VCuSSe (space group #25), under biaxial strain of -0.5% in the (001) plane / DFT-LDA / net spin moment 0.50 μB/atom
VSSe (space group #187), FM / PBE+D3(BJ) / net spin moment 0.26 μB/atom
YFeAsS (space group #129), FM / PW91 / net spin moment 0.47 μB/atom
ReCl6 (rhenium(VI) chloride) (space group #148), uniaxially strained by -1% along [0001] / r2SCAN+rVV10 / net spin moment 0.14 μB/atom
Cr3Se4 (space group #12), AFM stacking of FM (010) layers / revTPSS / net spin moment 0.00 μB/atom
FePt (space group #221), cell parameters taken from MnFe / GGA-PBEsol / net spin moment 1.13 μB/atom [observed: unstrained FePt (P4/mmm): saturation moment per atom = 1.7 μB (magnetization)]
NbV2TiO8 (space group #35), uniaxially strained by -3% along [001] / AM05 / net spin moment 0.25 μB/atom
NiPtCo2Fe2 (space group #38), under biaxial strain of +1.2% in the (010) plane / GGA-PBEsol / net spin moment 1.59 μB/atom